{"compound": "CaZrO2Se", "space_group": "P4/mmm", "method": "LDA", "remark": "without LO-TO splitting", "highest-frequency Γ mode without LO–TO splitting [cm^-1]": 498}
{"compound": "ordered Zn0.5Hg0.5Se0.5Te0.5", "space_group": "R3m", "method": "PBEsol", "remark": "without LO-TO splitting", "highest-frequency Γ mode without LO–TO splitting [cm^-1]": 175}
{"compound": "MoRu", "space_group": "P-6m2", "method": "r2SCAN", "remark": "without LO-TO splitting", "highest-frequency Γ mode without LO–TO splitting [cm^-1]": 140}
{"compound": "CoNbMo2O10", "space_group": "P4mm", "method": "PET-OMat-S (machine-learned potential)", "remark": "without LO-TO splitting", "highest-frequency Γ mode without LO–TO splitting [cm^-1]": 930}
{"compound": "GeSnO4", "space_group": "Cmmm", "method": "rigid-ion Morse (force field)", "remark": "without LO-TO splitting", "highest-frequency Γ mode without LO–TO splitting [cm^-1]": 917}
{"compound": "Si", "expt.": "highest zone-centre phonon = 521 cm⁻¹ (at room temperature, by Raman spectroscopy)", "method": "MACE-MPA-0 (machine-learned potential)", "remark": "without LO-TO splitting", "highest-frequency Γ mode without LO–TO splitting [cm^-1]": 424}
{"compound": "ordered Sn0.5Ge0.5Te", "space_group": "P4/mmm", "system": "+2% (100) biaxial strain", "method": "PET-OMat-S (machine-learned potential)", "remark": "without LO-TO splitting", "highest-frequency Γ mode without LO–TO splitting [cm^-1]": 72}
{"compound": "Zr3Ni3Sb4", "space_group": "I-43d", "system": "at a pressure of 7.5 GPa", "method": "PET-OMAD-S (machine-learned potential)", "remark": "without LO-TO splitting", "highest-frequency Γ mode without LO–TO splitting [cm^-1]": 305}
{"compound": "ScCu2InO4", "space_group": "P-3m1", "method": "PBE", "remark": "without LO-TO splitting", "highest-frequency Γ mode without LO–TO splitting [cm^-1]": 699}
{"compound": "Sr2CaGa3Ge3H3", "space_group": "R3", "method": "PET-OMat-S+D3(BJ) (machine-learned potential)", "remark": "without LO-TO splitting", "highest-frequency Γ mode without LO–TO splitting [cm^-1]": 1171}
{"compound": "NiSc", "space_group": "Pm-3m", "system": "ε_biax = +3% in the (001) plane, all other strains zero", "method": "PBEsol", "remark": "without LO-TO splitting", "highest-frequency Γ mode without LO–TO splitting [cm^-1]": 178}
{"compound": "cubic AlP", "expt.": "zone-centre TO phonon = 439.4 cm⁻¹ (zincblende, single crystal)", "method": "PBE", "remark": "without LO-TO splitting", "highest-frequency Γ mode without LO–TO splitting [cm^-1]": 428}